Relaxed structures from a DFT study of Se on O's site in ZrSiO4 (I41/amd)

They can include metastable forms and reference structures, such as a clean host or a free molecule. Learned potentials proposed many of the starting structures, and made any amorphous part.

A periodic cell (O63SeSi16Zr16, charge +3, atomic moments summing to 0.7 μB), relaxed in r2SCAN with forces of up to 0.28 eV/Å left:
96
Lattice="6.6226 -6.6226 5.988 6.6226 6.6226 5.988 -6.6226 -6.6226 5.988" pbc="T T T"
Se 0.68 0.583 1.575
O -1.182 -1.702 2.64
O 1.254 -1.946 2.721
Si 0.017 -1.745 3.744
Zr 3.35 1.677 3.716
O 3.259 -0.435 4.124
O 3.393 -2.876 4.192
O 0.033 -0.46 4.751
O -0.043 -2.9 4.868
Si 3.321 -1.634 5.241
Zr 0.022 -4.942 5.258
O -4.476 -4.83 5.568
O 2.044 1.634 5.564
O 4.488 1.667 5.625
O -2.044 -4.972 5.669
O 2.12 -4.951 5.658
O 4.594 -5.001 5.71
O 2.081 -1.656 6.306
O 4.533 -1.577 6.327
Zr 6.675 -1.55 6.605
Si 3.334 -4.966 6.744
Si -3.286 -4.905 6.685
Si 3.252 1.65 6.687
Zr 0.009 -1.665 6.773
Zr 6.601 4.723 6.755
O 6.521 -3.563 7.145
O 6.614 2.776 7.147
O 0.01 -6.155 7.169
O 0.001 -3.717 7.186
O 6.52 0.407 7.169
O -3.406 -6.164 7.753
O 3.276 -6.189 7.81
O -3.309 -3.731 7.805
O 3.309 -3.731 7.803
O 3.275 0.439 7.776
O 3.269 2.872 7.761
Zr -3.309 -8.344 8.236
Zr 3.324 -8.276 8.219
Si -0.019 -4.936 8.236
Zr 3.248 -1.65 8.228
Si 6.617 1.592 8.26
O -1.216 -8.22 8.643
O 1.226 -8.243 8.638
O 7.883 -1.441 8.57
Si 6.251 -3.734 8.735
O 5.487 -2.005 8.703
O -1.202 -1.576 8.705
O 1.216 -1.583 8.7
O 7.645 -4.956 8.968
O -1.257 -4.974 9.285
O 1.17 -4.936 9.326
O 5.269 -4.85 9.323
O 5.409 1.623 9.325
O 7.839 1.594 9.317
Si 0.01 -8.217 9.697
Zr 3.213 -4.976 9.749
Si 6.758 -1.553 9.694
Zr 3.318 1.671 9.686
Zr 9.943 1.651 9.747
Si 0.007 -1.572 9.795
O 3.382 -9.483 10.107
O 3.351 -7.053 10.139
O 9.902 -2.87 10.125
O 3.37 -0.442 10.139
O 3.261 -2.877 10.155
O 9.952 -0.431 10.17
O 6.855 -3.112 10.285
O 0.01 -9.427 10.759
O 0.01 -7.001 10.757
O -0.022 -2.865 10.798
O 6.593 -0.515 10.861
O 0.028 -0.399 10.951
Zr 0.01 -11.454 11.153
Si 3.361 -8.279 11.201
Zr -0.037 -4.957 11.21
Si 3.319 -1.659 11.226
Si 9.925 -1.663 11.222
Zr 6.538 -5.112 11.279
O 2.047 -4.992 11.68
O 4.499 -4.971 11.668
O 2.124 -8.283 12.249
O 4.563 -8.263 12.301
O 2.093 -1.659 12.313
O 4.563 -1.712 12.278
O 8.669 -1.687 12.255
O 11.144 -1.679 12.306
Si 3.279 -4.976 12.738
Zr 6.622 -1.59 12.808
O 6.6 -6.17 13.136
O 6.607 -3.723 13.057
O 3.322 -6.184 13.811
O 3.299 -3.76 13.812
Zr 3.372 -8.239 14.208
Si 6.61 -4.917 14.183
O 7.83 -4.926 15.25
O 5.408 -4.913 15.277

A periodic cell (O63SeSi16Zr16, charge +1, atomic moments summing to 0.8 μB), relaxed in r2SCAN with forces of up to 0.34 eV/Å left:
96
Lattice="6.6226 -6.6226 5.988 6.6226 6.6226 5.988 -6.6226 -6.6226 5.988" pbc="T T T"
Se 0.702 0.256 1.441
O -1.238 -1.767 2.647
O 1.219 -1.784 2.707
Si -0.045 -1.683 3.743
Zr 3.34 1.658 3.762
O 3.27 -0.446 4.142
O 3.334 -2.892 4.168
O -0.021 -2.878 4.835
O -0.023 -0.411 4.75
Si 3.295 -1.66 5.228
Zr 0.022 -4.961 5.255
O -4.498 -4.925 5.639
O -2.065 -4.943 5.642
O 2.127 -4.98 5.667
O 4.584 -5.02 5.671
O 2.104 1.608 5.699
O 4.546 1.625 5.666
O 2.078 -1.663 6.301
O 4.523 -1.648 6.292
Zr 6.511 4.647 6.627
Si -3.264 -4.965 6.729
Si 3.35 -4.989 6.737
Zr -0.011 -1.662 6.723
Zr 6.606 -1.646 6.722
Si 3.329 1.623 6.75
O 6.548 -3.707 7.125
O 6.635 2.731 7.142
O 0.004 -6.182 7.152
O 0.009 -3.745 7.172
O 6.632 0.364 7.172
O -3.159 -6.191 7.8
O 3.362 -6.204 7.816
O -3.32 -3.762 7.815
O 3.328 -3.761 7.795
O 3.341 0.412 7.83
O 3.331 2.854 7.808
Zr -3.287 -8.32 8.218
Zr 3.294 -8.298 8.236
Si 0.003 -4.971 8.229
Zr 3.301 -1.678 8.232
Si 6.634 1.556 8.261
Si 6.618 -4.613 8.436
O -1.223 -8.293 8.644
O 1.216 -8.272 8.644
O 1.21 -1.661 8.648
O -1.233 -1.649 8.632
O 5.391 -1.664 8.666
O 7.824 -1.69 8.676
O -1.206 -4.986 9.311
O 1.224 -5.003 9.297
O 5.414 1.62 9.31
O 7.852 1.628 9.316
O 5.371 -4.802 9.395
O 7.844 -4.587 9.484
Si -0.001 -8.289 9.701
Zr 3.295 -4.981 9.742
Si -0.018 -1.66 9.701
Si 6.601 -1.634 9.748
Zr 3.338 1.636 9.729
Zr 9.929 1.634 9.733
O 3.289 -9.51 10.142
O 3.302 -2.898 10.129
O 3.314 -7.075 10.153
O 9.968 -2.884 10.156
O 3.275 -0.456 10.184
O 9.914 -0.446 10.151
O -0.044 -2.941 10.724
O -0.003 -9.509 10.764
O -0.009 -7.086 10.786
O -0.029 -0.463 10.799
O 6.621 -0.405 10.8
O 6.556 -2.819 10.862
Zr 0 -11.549 11.106
Si 3.298 -8.298 11.223
Zr 0.008 -5.049 11.191
Si 3.286 -1.704 11.226
Si 9.901 -1.665 11.215
Zr 6.62 -4.934 11.294
O 2.079 -4.993 11.653
O 4.519 -4.99 11.677
O 2.073 -8.298 12.291
O 4.518 -8.296 12.292
O 2.07 -1.836 12.288
O 4.508 -1.673 12.3
O 8.695 -1.668 12.294
O 11.123 -1.68 12.284
Si 3.297 -4.994 12.733
Zr 6.604 -1.636 12.712
O 6.623 -6.198 13.139
O 6.628 -3.747 13.158
O 3.281 -6.213 13.802
O 3.315 -3.784 13.816
Zr 3.297 -8.295 14.217
Si 6.629 -4.982 14.202
O 5.408 -4.981 15.272
O 7.844 -4.982 15.276

A periodic cell (O63SeSi16Zr16, charge +4), relaxed in r2SCAN with forces of up to 0.19 eV/Å left:
96
Lattice="6.6226 -6.6226 5.988 6.6226 6.6226 5.988 -6.6226 -6.6226 5.988" pbc="T T T"
O 1.205 -1.81 2.603
O -1.166 -1.255 2.648
Si 0.084 -1.618 3.75
Zr 3.398 1.551 3.887
O 3.308 -2.901 4.135
O 3.246 -0.485 4.184
O -0.11 -2.859 4.753
O 0.175 -0.419 4.818
Zr -0.003 -4.956 5.226
Si 3.271 -1.719 5.234
O -4.614 -5.154 5.644
O 4.523 -4.966 5.63
O 2.078 -4.933 5.638
O -2.135 -4.933 5.694
O 2.13 1.648 5.724
O 4.569 1.578 5.702
O 2.081 -1.749 6.329
O 4.511 -1.691 6.276
Zr 6.53 -1.592 6.62
Si -3.381 -5.094 6.684
Si 3.293 -4.985 6.718
Zr 0.024 -1.65 6.724
Zr 6.684 4.737 6.669
Si 3.343 1.63 6.787
O -0.021 -6.178 7.118
O 6.788 -3.86 7.136
O -0.013 -3.726 7.141
O 6.688 0.379 7.169
O 6.548 2.8 7.152
O -3.722 -3.753 7.695
O 3.166 -6.219 7.78
O 3.358 -3.79 7.822
O 3.322 0.403 7.833
O 3.384 2.86 7.84
O -3.33 -6.182 7.861
Se 5.964 -6.033 8.018
Zr -3.302 -8.313 8.213
Zr 3.214 -8.3 8.22
Si -0.023 -4.961 8.191
Si 7.944 -3.687 8.238
Zr 3.298 -1.691 8.238
Si 6.614 1.588 8.249
O -1.245 -8.266 8.625
O 1.186 -8.279 8.616
O 5.433 -1.635 8.576
O 7.832 -2.081 8.702
O -1.176 -1.602 8.668
O 1.235 -1.606 8.682
O 1.171 -4.978 9.295
O -1.248 -4.933 9.264
O 5.399 1.595 9.315
O 7.838 1.661 9.295
O 5.391 -5.155 9.374
O 7.961 -4.707 9.446
Si -0.031 -8.265 9.677
Zr 3.219 -4.987 9.725
Zr 3.317 1.624 9.721
Zr 9.905 1.665 9.731
Si 6.521 -1.699 9.752
Si 0.034 -1.61 9.76
O 3.326 -2.898 10.142
O 10.047 -2.896 10.096
O 3.351 -0.457 10.14
O 9.918 -0.463 10.143
O 3.298 -9.504 10.157
O 3.25 -7.074 10.15
O 6.696 -0.45 10.734
O -0.024 -9.473 10.765
O -0.048 -7.051 10.759
O 0.024 -2.893 10.774
O 6.451 -2.903 10.805
O -0.01 -0.439 10.914
Zr -0.032 -11.532 11.072
Si 3.274 -8.284 11.236
Zr 0.016 -4.993 11.186
Si 3.328 -1.673 11.207
Si 9.967 -1.706 11.214
Zr 6.648 -4.967 11.261
O 4.523 -5 11.625
O 2.068 -4.95 11.649
O 2.052 -8.262 12.324
O 4.511 -8.269 12.315
O 8.716 -1.753 12.258
O 2.09 -1.67 12.268
O 11.175 -1.69 12.318
O 4.523 -1.632 12.298
Si 3.315 -4.955 12.697
Zr 6.609 -1.651 12.693
O 6.617 -6.19 13.129
O 6.615 -3.741 13.127
O 3.28 -6.171 13.792
O 3.322 -3.75 13.774
Zr 3.457 -8.15 14.224
Si 6.616 -4.963 14.18
O 5.398 -4.982 15.258
O 7.825 -4.948 15.267

A periodic cell (O63SeSi16Zr16, charge +2), relaxed in r2SCAN with forces of up to 0.31 eV/Å left:
96
Lattice="6.6226 -6.6226 5.988 6.6226 6.6226 5.988 -6.6226 -6.6226 5.988" pbc="T T T"
O 1.205 -1.857 2.676
O -1.272 -1.842 2.718
Si -0.015 -1.732 3.745
Zr 3.417 1.571 3.909
O 3.296 -2.899 4.144
O 3.236 -0.479 4.179
O 0.048 -0.474 4.781
O -0.017 -2.907 4.867
Si 3.25 -1.706 5.234
Zr -0.004 -4.971 5.254
O 4.505 -4.932 5.618
O -4.619 -5.166 5.664
O 2.077 -4.97 5.658
O -2.144 -4.936 5.715
O 2.132 1.568 5.741
O 4.579 1.592 5.718
O 2.07 -1.718 6.34
O 4.488 -1.665 6.272
Zr 6.513 -1.498 6.566
Si -3.393 -5.088 6.705
Si 3.306 -4.988 6.716
Zr 0.01 -1.661 6.735
Si 3.347 1.604 6.796
Zr 6.567 4.814 6.766
O 6.808 -3.477 7.009
O -0.019 -6.186 7.135
O 6.593 2.811 7.139
O -0.001 -3.74 7.177
O 6.704 0.43 7.186
O 3.293 -6.231 7.762
Se 6.473 -5.953 7.786
O 3.348 -3.784 7.808
O 3.328 2.835 7.843
O -3.318 -6.162 7.896
O 3.354 0.39 7.855
Zr -3.348 -8.313 8.212
Zr 3.279 -8.326 8.228
Si 0.013 -4.974 8.219
Si 7.848 -3.717 8.206
Zr 3.292 -1.688 8.251
Si 6.618 1.637 8.264
O -1.259 -8.244 8.605
O 1.194 -8.248 8.593
O 5.419 -1.589 8.581
O -1.198 -1.598 8.661
O 1.222 -1.609 8.694
O 7.846 -2.071 8.76
O 5.485 -5.235 9.16
O 1.239 -4.992 9.284
O -1.215 -4.927 9.288
O 5.398 1.632 9.331
O 7.846 1.667 9.31
Si -0.03 -8.236 9.644
O 7.999 -4.548 9.573
Zr 3.352 -5.019 9.671
Si 6.513 -1.697 9.749
Zr 3.288 1.623 9.735
Zr 9.92 1.669 9.716
Si 0.009 -1.597 9.77
O 3.305 -7.101 10.129
O 3.317 -2.905 10.148
O 10.089 -2.889 10.093
O 9.89 -0.457 10.134
O 3.183 -9.544 10.213
O 3.314 -0.465 10.158
O -0.039 -9.445 10.706
O -0.048 -7.003 10.716
O 6.676 -0.455 10.75
O -0.008 -2.87 10.788
O 6.371 -2.901 10.807
O -0.046 -0.419 10.898
Zr -0.064 -11.506 11.161
Si 3.26 -8.289 11.239
Zr 6.643 -5.003 11.213
Zr 0.066 -4.932 11.195
Si 3.275 -1.683 11.226
Si 9.932 -1.702 11.2
O 2.111 -4.975 11.626
O 4.55 -5.01 11.579
O 8.682 -1.769 12.229
O 4.5 -8.331 12.315
O 2.066 -8.152 12.34
O 2.044 -1.657 12.299
O 11.124 -1.689 12.309
O 4.483 -1.621 12.305
Si 3.345 -4.96 12.675
Zr 6.586 -1.673 12.69
O 6.607 -6.199 13.119
O 6.617 -3.757 13.123
O 2.848 -10.376 13.681
O 3.33 -6.165 13.782
O 3.346 -3.752 13.753
Zr 3.422 -8.156 14.214
Si 6.617 -4.977 14.189
O 5.391 -4.983 15.261
O 7.824 -4.981 15.275

A periodic cell (O167SeSi42Zr42, charge +2), relaxed in r2SCAN with forces of up to 0.13 eV/Å left:
252
Lattice="-13.2452 0 5.988 -6.6226 -13.2452 0 3.3113 3.3113 14.9701" pbc="T T T"
O -4.551 -8.285 0.334
Si -3.305 -4.97 0.743
O -6.726 -10.214 1.141
O -9.917 -12.804 1.818
O -3.319 -6.187 1.819
O -3.281 -3.742 1.81
Zr -3.311 -1.651 2.241
Si -6.619 -4.908 2.254
Si -6.581 -11.099 2.448
O -1.157 -1.57 2.596
O -5.42 -8.264 2.697
O -7.853 -8.22 2.682
O -5.393 -1.636 2.673
O -12.018 -11.59 3.322
O -7.831 -11.497 3.343
O -7.84 -4.936 3.318
O -5.395 -4.92 3.316
O -5.371 -11.137 3.504
Zr -9.945 -11.581 3.748
Zr -9.928 -4.976 3.738
Zr -3.314 -4.957 3.745
Si -6.62 -1.639 3.737
Si -6.645 -8.214 3.77
O -9.904 -2.876 4.138
O -3.27 -2.854 4.148
O -9.936 -9.501 4.165
O -9.956 -7.062 4.168
O -3.328 -7.044 4.167
O -3.289 -0.423 4.155
O 0.069 -0.396 4.75
O -13.267 -9.547 4.804
O -13.258 -7.118 4.805
O -6.616 -7 4.83
O -6.619 -2.854 4.813
O -6.632 -0.42 4.812
O -6.718 -9.425 4.863
Si -9.947 -8.282 5.242
Zr -13.246 -5.076 5.201
Zr -6.622 -4.937 5.248
Si -9.919 -1.674 5.226
Si -3.295 -1.642 5.233
Zr -13.245 -11.608 5.251
Zr -6.614 -11.551 5.317
O -15.484 -11.581 5.595
O -11.169 -11.596 5.667
O -8.724 -11.594 5.66
O -11.164 -4.975 5.663
O -8.721 -4.972 5.658
O -2.094 -4.965 5.66
O -4.53 -4.942 5.66
O -18.025 -11.877 6.103
O -15.357 -8.32 6.306
O -11.175 -8.311 6.303
O -8.736 -8.256 6.323
O -4.541 -8.281 6.311
O -11.145 -1.769 6.289
O -8.708 -1.659 6.307
O -4.525 -1.648 6.293
O -2.081 -1.627 6.309
Zr -13.278 -1.954 6.642
Si -9.939 -11.594 6.737
Zr -13.26 -8.334 6.734
Zr -6.639 -8.248 6.75
Si -9.937 -4.991 6.731
Si -3.312 -4.959 6.734
Zr -6.612 -1.662 6.736
Si -16.484 -11.627 6.839
O -13.269 -3.888 7.136
O -13.293 -10.409 7.153
O -6.621 -10.368 7.177
O -13.245 -6.276 7.159
O -6.625 -6.172 7.167
O -6.625 -3.739 7.164
O -6.668 0.429 7.163
O 0.003 0.439 7.162
Se -19.062 -12.852 7.32
O -16.559 -10.376 7.833
O -9.933 -10.375 7.804
O -9.95 -6.206 7.804
O -3.323 -6.178 7.807
O -9.91 -3.78 7.815
O -3.305 -3.738 7.805
O -3.315 0.435 7.806
O -9.749 0.408 7.886
Zr -16.563 -8.262 8.247
Zr -9.944 -8.288 8.229
Zr -3.314 -8.271 8.228
Si -13.246 -5.082 8.248
Si -6.624 -4.958 8.24
Zr -3.301 -1.649 8.231
Si 0.007 1.651 8.247
Si -13.251 -11.608 8.251
Zr -9.893 -1.726 8.256
O -5.394 -1.646 8.65
O -14.475 -8.295 8.655
O -12.037 -8.321 8.655
O -7.845 -8.278 8.656
O -5.399 -8.273 8.668
O -11.994 -1.868 8.674
O -7.828 -1.68 8.666
O -1.212 -1.656 8.654
O -14.45 -11.57 9.346
O -12.017 -11.6 9.296
O -14.469 -5.01 9.302
O -12.026 -5.004 9.303
O -7.842 -4.968 9.311
O -5.403 -4.961 9.307
O -1.214 1.646 9.31
O 1.228 1.652 9.31
Si -13.254 -8.296 9.729
Si -6.627 -8.279 9.728
Zr -9.929 -4.988 9.733
Zr -3.314 -4.951 9.716
Si -13.222 -1.669 9.72
Si -6.604 -1.658 9.734
Si 0.005 -1.659 9.729
Zr -3.304 1.654 9.725
Zr -16.509 -11.567 9.822
O -9.944 -7.068 10.147
O -16.502 -9.477 10.172
O -9.934 -9.505 10.15
O -3.273 -7.048 10.157
O -9.893 -2.888 10.166
O -3.309 -2.866 10.151
O -9.985 -0.441 10.165
O -3.303 -0.429 10.15
O -13.252 -9.505 10.812
O -6.632 -9.498 10.803
O -13.252 -7.067 10.793
O -6.637 -7.062 10.806
O -13.311 -2.867 10.809
O -6.607 -2.874 10.807
O -6.619 -0.434 10.8
O 0.01 -0.446 10.807
Si -16.558 -8.257 11.236
Si -9.951 -8.285 11.216
Si -3.278 -8.27 11.214
Zr -13.249 -4.972 11.23
Zr -6.625 -4.963 11.226
Si -9.938 -1.662 11.235
Si -3.308 -1.646 11.223
Zr 0.002 1.645 11.222
Zr -6.596 1.652 11.242
O -11.156 -4.961 11.644
O -4.533 -4.944 11.641
O -2.092 -4.937 11.636
O -4.52 1.663 11.647
O -2.082 1.665 11.649
O 2.093 1.657 11.643
O -17.758 -11.61 11.705
O -15.326 -11.594 11.679
O -8.714 -4.988 11.651
O -15.344 -8.251 12.312
O -11.162 -8.28 12.292
O -8.729 -8.278 12.291
O -4.536 -8.257 12.262
O -11.157 -1.682 12.305
O -8.715 -1.642 12.301
O -4.526 -1.637 12.298
O -2.089 -1.648 12.297
Zr -13.252 -8.279 12.709
Zr -6.676 -8.283 12.695
Si -9.937 -4.97 12.717
Si -3.311 -4.917 12.7
Zr -13.241 -1.66 12.724
Zr -6.623 -1.659 12.722
Zr -0.003 -1.672 12.722
Si -3.301 1.673 12.716
Si -9.914 1.648 12.766
O -6.619 -10.368 13.145
O -13.243 -6.185 13.138
O -6.633 -3.754 13.14
O -13.244 -3.746 13.145
O -0.001 0.428 13.143
O -13.24 -10.371 13.153
O -6.605 -6.201 13.156
O -6.613 0.434 13.15
O -16.54 -10.37 13.821
O -9.928 -10.356 13.79
O -9.942 -6.189 13.79
O -3.308 -6.15 13.761
O -9.928 -3.753 13.791
O -3.309 -3.711 13.788
O -9.91 0.427 13.828
O -3.3 0.457 13.791
Zr -3.456 -8.18 14.092
Zr -9.944 -8.271 14.209
Si -13.245 -4.968 14.213
Si -6.627 -4.968 14.217
Zr -9.929 -1.668 14.224
Zr -3.31 -1.608 14.21
Si -6.616 1.653 14.222
Si -0.007 1.65 14.207
O -14.465 -8.279 14.631
O -12.02 -8.279 14.628
O -7.845 -8.276 14.636
O -5.408 -8.304 14.649
O -12.021 -1.66 14.646
O -7.838 -1.67 14.643
O -5.395 -1.657 14.644
O -1.216 -1.651 14.643
O -14.463 -4.971 15.288
O -12.029 -4.968 15.289
O -7.844 -4.975 15.292
O -5.404 -4.94 15.286
O -7.831 1.648 15.301
O 1.226 1.63 15.271
O -5.396 1.654 15.294
O -1.21 1.667 15.297
Si -13.242 -8.283 15.683
Si -6.641 -8.276 15.72
Zr -9.938 -4.972 15.704
Zr -3.326 -4.837 15.706
Si -6.619 -1.664 15.712
Zr -9.925 1.646 15.729
Zr -3.309 1.679 15.71
O -9.918 -9.491 16.135
O -9.926 -7.059 16.136
O -9.933 -2.893 16.134
O -3.303 -2.814 16.15
O -3.309 -0.392 16.14
O -16.52 -9.497 16.156
O -9.929 -0.448 16.157
O -13.234 -9.499 16.767
O -13.234 -7.072 16.771
O -6.616 -7.055 16.784
O -13.248 -2.882 16.789
O -6.616 -2.877 16.792
O -6.627 -0.444 16.783
Si -9.908 -8.275 17.202
Zr -13.257 -4.959 17.2
Zr -6.635 -4.958 17.215
Si -9.933 -1.678 17.209
Zr -6.618 1.629 17.203
O -11.175 -5.012 17.639
O -8.725 -4.993 17.635
O -8.706 1.651 17.644
O -4.53 1.684 17.638
O -15.332 -8.267 18.338
O -11.136 -8.288 18.27
O -11.153 -1.708 18.283
O -8.715 -1.698 18.286
Zr -13.181 -8.3 18.594
Si -9.949 -5.02 18.697
Si -9.937 1.657 18.699
O -13.251 -3.788 19.13
O -13.333 -6.254 19.162
O -6.659 2.891 19.15
O -9.951 0.377 19.727
O -9.962 2.862 19.787
Si -13.27 -5.004 20.209
O -12.021 -1.686 20.624

A periodic cell (O167SeSi42Zr42, charge +2), relaxed in r2SCAN:
252
Lattice="-13.2452 0 5.988 -6.6226 -13.2452 0 3.3113 3.3113 14.9701" pbc="T T T"
O -4.544 -8.137 0.369
Si -3.318 -4.934 0.737
O -6.418 -10.081 1.035
O -9.939 -12.807 1.781
Se -6.771 -12.562 1.791
O -3.312 -6.154 1.828
O -3.327 -3.739 1.828
Si -5.372 -10.308 2.227
Zr -3.327 -1.659 2.249
Si -6.614 -4.905 2.251
O -7.814 -8.188 2.594
O -1.241 -1.836 2.721
O -5.409 -1.642 2.675
O -5.381 -8.674 2.785
O -7.754 -11.849 3.177
O -12.012 -11.593 3.316
O -7.837 -4.948 3.314
O -5.395 -4.928 3.317
O -5.242 -11.178 3.57
Zr -9.906 -11.606 3.687
Zr -9.934 -4.964 3.745
Si -6.627 -1.646 3.749
Si -6.722 -8.305 3.768
Zr -3.313 -4.925 3.763
O -9.877 -9.502 4.14
O -9.929 -7.067 4.15
O -3.335 -7.072 4.142
O -3.315 -0.44 4.143
O -9.953 -2.873 4.19
O -3.342 -2.873 4.182
O -13.244 -9.515 4.814
O -6.838 -9.514 4.825
O -13.253 -7.085 4.817
O -6.546 -7.063 4.761
O -6.628 -2.869 4.819
O 0.078 -0.468 4.781
O -6.631 -0.431 4.827
Zr -13.225 -11.6 5.25
Zr -6.596 -11.631 5.228
Si -9.912 -8.287 5.222
Zr -13.243 -5.006 5.226
Zr -6.624 -4.957 5.231
Si -3.314 -1.641 5.239
Si -9.95 -1.65 5.257
O -11.131 -11.586 5.639
O -8.686 -11.608 5.587
O -17.846 -11.752 5.658
O -15.371 -11.538 5.725
O -11.158 -4.986 5.666
O -8.716 -4.987 5.653
O -4.535 -4.963 5.656
O -2.098 -4.973 5.657
O -4.532 -8.363 6.255
O -15.354 -8.32 6.336
O -11.138 -8.308 6.287
O -8.706 -8.238 6.309
O -11.172 -1.625 6.34
O -8.732 -1.646 6.334
O -4.531 -1.636 6.312
O -2.083 -1.643 6.296
Si -16.624 -11.703 6.707
Si -9.895 -11.59 6.692
Zr -13.199 -8.31 6.712
Zr -6.619 -8.297 6.738
Si -9.932 -4.988 6.731
Si -3.317 -4.967 6.729
Zr -6.624 -1.66 6.74
Zr -13.276 -1.837 6.773
O -6.593 -10.391 7.144
O -6.627 -6.198 7.131
O -13.257 -3.847 7.15
O -6.64 -3.753 7.146
O 0.013 0.422 7.147
O -13.226 -10.379 7.162
O -13.25 -6.25 7.163
O -6.623 0.436 7.163
O -17.002 -10.364 7.697
O -9.881 -10.371 7.769
O -9.94 -6.203 7.805
O -3.328 -6.193 7.788
O -9.926 -3.766 7.801
O -3.31 -3.742 7.796
O -3.272 0.445 7.776
O -9.926 0.461 7.896
Si -13.22 -11.595 8.236
Zr -9.912 -8.287 8.222
Zr -3.302 -8.281 8.226
Zr -16.424 -8.148 8.234
Si -13.251 -5.047 8.249
Si -6.636 -4.981 8.21
Zr -9.933 -1.704 8.249
Zr -3.305 -1.641 8.221
Si 0.033 1.64 8.227
O -14.422 -8.29 8.644
O -12.001 -8.308 8.649
O -7.826 -8.294 8.644
O -5.393 -8.286 8.637
O -5.404 -1.644 8.65
O -12.012 -1.856 8.677
O -7.846 -1.652 8.662
O -1.215 -1.654 8.656
O -14.456 -11.552 9.295
O -12.002 -11.597 9.303
O -14.476 -5.011 9.308
O -12.03 -5.005 9.309
O -7.852 -4.983 9.288
O -5.415 -4.969 9.274
O 1.248 1.644 9.31
O -1.189 1.651 9.297
Zr -9.895 -11.583 9.701
Si -13.202 -8.3 9.736
Si -6.608 -8.284 9.719
Zr -9.939 -4.994 9.73
Zr -3.325 -4.947 9.694
Si -13.233 -1.733 9.742
Si 0.002 -1.653 9.734
Si -6.619 -1.646 9.728
Zr -16.444 -11.677 9.907
O -16.396 -9.505 10.105
O -9.924 -9.504 10.141
O -9.932 -7.073 10.146
O -3.319 -7.037 10.139
O -3.317 -2.85 10.139
O -3.303 -0.413 10.132
O -9.91 -2.912 10.168
O -9.951 -0.484 10.187
O -13.229 -9.518 10.804
O -6.61 -9.497 10.797
O -13.236 -7.078 10.798
O -6.62 -7.059 10.782
O -6.622 -2.864 10.796
O -6.63 -0.42 10.797
O 0.013 -0.433 10.807
O -13.244 -2.912 10.854
Si -16.529 -8.309 11.205
Si -9.938 -8.289 11.22
Si -3.316 -8.254 11.207
Zr -13.243 -4.989 11.244
Zr -6.646 -4.959 11.194
Si -3.312 -1.628 11.209
Zr 0.022 1.66 11.231
Si -9.929 -1.712 11.257
Zr -6.556 1.652 11.252
O -8.725 -4.978 11.645
O -4.558 -4.912 11.592
O -2.102 -4.908 11.616
O -4.502 1.676 11.647
O -2.066 1.68 11.643
O -17.725 -11.669 11.737
O -15.292 -11.633 11.713
O -11.16 -4.98 11.654
O 2.105 1.701 11.696
O -15.331 -8.265 12.299
O -11.157 -8.287 12.293
O -8.72 -8.28 12.292
O -4.539 -8.26 12.281
O -11.142 -1.695 12.328
O -8.706 -1.665 12.316
O -4.532 -1.602 12.283
O -2.093 -1.619 12.287
Si -3.34 -4.892 12.645
Zr -13.238 -8.284 12.732
Zr -6.648 -8.267 12.703
Si -9.94 -4.973 12.724
Zr -13.235 -1.678 12.737
Zr -6.621 -1.65 12.724
Zr 0.001 -1.647 12.716
Si -3.281 1.695 12.715
Si -9.89 1.622 12.804
O -13.246 -6.197 13.149
O -6.656 -6.172 13.115
O -6.654 -3.734 13.13
O 0.006 0.444 13.15
O -13.235 -10.372 13.162
O -6.612 -10.354 13.167
O -13.249 -3.761 13.165
O -6.593 0.439 13.166
O -3.355 -6.101 13.715
O -3.354 -3.664 13.721
O -16.512 -10.379 13.83
O -9.921 -10.343 13.796
O -9.945 -6.19 13.799
O -9.933 -3.758 13.801
O -3.297 0.477 13.788
O -9.88 0.413 13.867
Zr -9.941 -8.265 14.225
Zr -3.373 -8.174 14.162
Si -13.252 -4.981 14.228
Si -6.682 -4.958 14.187
Zr -9.925 -1.671 14.25
Zr -3.309 -1.563 14.193
Si -6.613 1.657 14.242
Si 0 1.661 14.226
O -7.856 -8.257 14.641
O -5.425 -8.191 14.606
O -1.224 -1.633 14.638
O -14.464 -8.275 14.653
O -12.028 -8.271 14.653
O -12.019 -1.658 14.658
O -7.829 -1.652 14.654
O -5.385 -1.653 14.654
O -5.448 -4.94 15.246
O -14.474 -4.982 15.291
O -12.036 -4.977 15.304
O -7.868 -4.973 15.292
O 1.211 1.621 15.314
O -7.827 1.656 15.326
O -5.393 1.669 15.309
O -1.223 1.662 15.295
Zr -3.415 -4.773 15.553
Si -13.246 -8.272 15.726
Si -6.629 -8.257 15.697
Zr -9.956 -4.972 15.718
Si -6.611 -1.645 15.723
Zr -3.31 1.695 15.724
Zr -9.915 1.659 15.772
O -16.553 -9.482 16.141
O -3.317 -0.392 16.137
O -9.946 -9.482 16.154
O -9.943 -7.051 16.156
O -9.934 -2.881 16.153
O -3.251 -2.818 16.152
O -9.926 -0.433 16.185
O -13.244 -9.487 16.807
O -13.246 -7.055 16.808
O -6.597 -7.051 16.784
O -13.25 -2.873 16.795
O -6.615 -2.871 16.789
O -6.618 -0.432 16.805
Si -9.938 -8.268 17.231
Zr -13.258 -4.959 17.216
Zr -6.648 -4.954 17.204
Si -9.932 -1.666 17.23
Zr -6.618 1.661 17.236
O -8.719 -4.977 17.643
O -11.169 -4.985 17.65
O -8.71 1.713 17.698
O -4.536 1.666 17.652
O -11.151 -8.27 18.319
O -15.353 -8.246 18.283
O -11.151 -1.675 18.304
O -8.712 -1.68 18.302
Zr -13.255 -8.278 18.701
Si -9.943 -4.987 18.708
Si -9.932 1.71 18.777
O -13.236 -3.745 19.142
O -13.329 -6.192 19.184
O -6.601 2.883 19.155
O -9.931 0.434 19.797
O -9.959 2.904 19.901
Si -13.279 -4.949 20.229
O -12.025 -1.659 20.64
